Calculated properties

Within DFT (PBE), the (001) surface of CrSi in P213 (9.1 Å film) (remark: doubtful) is found to have a density of states within about 0.2 eV of the Fermi level of 1.001 states/eV per atom. Within DFT-LDA, an ultrathin sheet of NbS₈W₃ in Cm (number of layers: 1) is found to have a work function of 6.0 eV. Within DFT (PBE), Cd₄S₂SeTe in Pm is found to have a theoretical band gap of 0.2 eV. Sb incorporated on the Ge sublattice (site 2 of 2) in Ge₅HfN₈ in I4̄ (1 out of 10) was studied in r2SCAN meta-GGA, where its net spin moment of the cell equals 0.925 μB and its largest spin moment on one atom equals 0.152 μB. C54 Si₂Ti in Fddd was studied in DFT (PBE), where its density of states within about 0.2 eV of the Fermi level equals 0.356 states/eV per atom. A (110)-oriented surface of CNa in I4₁/acd (7.1 Å thick film) was studied in LAK (remark: doubtful: it includes the strain energy of another functional's geometry), where its surface energy equals 0.5 J/m². GeSeSnTe in R3m was studied in DFT-LDA, where its theoretical widest gap near the Fermi level equals 0.394 eV and its theoretical gap between filled and empty levels equals 0.394 eV. A (101̄0)-oriented surface of Al₂Ga₃InSb₆ in P31m (6.6 Å thick film) was studied in r2SCAN meta-GGA, where its theoretical band gap equals 0.8 eV. Within revPBE, a neutral O-site vacancy (site 4 of 8) in GeHfO₈Si₂ in Pmm2 (24-atom supercell, elemental reference states) (remark: doubtful: it includes the strain energy of another functional's geometry) is found to have a formation energy of 4.1 eV. Within MACE-MPA-0 (machine-learned potential), N₈Sc₅Y₃ in Cmm2 is found to have a formation energy of -1.8 eV per atom. Within vdW-DF-cx, Br substituting for Cl in LiCl in P3m1 (1 in 18) (remark: doubtful: it includes the strain energy of another functional's geometry) is found to have a substitution energy of 0.4 eV. An ultrathin sheet of In₂SSe in R3m (4L) was studied in DFT-LDA (remark: doubtful), where its electron affinity equals 5.0 eV. A neutral Mo vacancy in MoO3-II in P21/m (32-atom cell) was studied in r²SCAN+rVV10, where its mean outward shift of the defect site's first shell of neighbours equals -0.562 Å and its largest shift of a host atom equals 1.730 Å. Within HSE06@PBE, I₂Pb in Cmce is found to have a theoretical smallest direct gap of 2.881 eV. Experiment gives I2Pb (P-3m1) a band gap of 2.55 eV (a direct gap, at about 4 K, from the exciton series). Nb in Im3̄m was studied in r2SCAN meta-GGA, where its density of states within about 0.4 eV of the Fermi level equals 1.349 states/eV per atom. A neutral Ni vacancy in CoNi2Si6 in Immm (36-atom cell) was studied in r2SCAN meta-GGA, where its density of states within about 0.4 eV of the Fermi level equals 0.178 states/eV per atom.